[PBE] Pb5S4Se (C2/m), (100) face, 6.2 Å thin film: ionization potential = 4.7 eV
[rVV10] HfO2 (Pca21), (100) surface, 10.4 Å film: ionization potential = 7.3 eV
[LDA] chalcopyrite-type LiPN2, (110) face, 9.7 Å thin film: ionization potential = 6.4 eV
[PBE+D2] indium arsenide (InAs), (110) slab, around 13 angstroms thick, outermost arsenic swapped out for phosphorus: ionization potential = 5.0 eV
[r²SCAN] Ga4AlP2As3 (I-4m2), (100) surface, 7.9 Å film: ionization potential = 5.4 eV
[HSE06@PBE] rhombohedral germanium selenide (R3m), (11-20) face, 3.9 Å thin film: ionization potential = 5.1 eV; vs measured: GeSe (orthorhombic (GeS-type, Pnma)): ionisation energy = 5.47 eV (photoemission)
[PBE] PtSnTiSe6 (Cm), two-dimensional crystal, thickness of 3 layers: ionization potential = 5.4 eV
[r²SCAN] NaCdSb (Pnma), (010) surface, 4.7 Å film: ionization potential = 3.9 eV
[PBEsol] HZO (HfZrO4) (P21/m), (010) face, 3.6 Å thin film: ionization potential = 6.3 eV
[PBE+D3(BJ)] HgNa2O2, (110) slab, around 7 angstroms thick, outermost mercury swapped out for lead: ionization potential = 4.3 eV
[LDA] Bi2Sb2S3Te3 (Cm), two-dimensional crystal, thickness of 2 layers: ionization potential = 5.5 eV
[PBEsol] stishovite (SiO2) (P42/mnm), (001) surface, 9.4 Å film: ionization potential = 6.7 eV; vs measured: SiO2 (amorphous): ionisation energy = 9.4 eV
[PBE] Sn2S3Se, neutral Se vacancy defect (Vac_Se) in a sheet, 36-atom simulation cell: ionization potential = 5.8 eV
[vdW-DF-cx] tetragonal WO3 (P4/ncc), (100) surface, 7.9 Å film: ionization potential = 8.3 eV
[PBEsol] Pb2SSe (R-3m), (11-20) surface, 8.6 Å film: ionization potential = 4.6 eV
[HSE06] germanium telluride (GeTe), two-dimensional crystal: ionization potential = 4.4 eV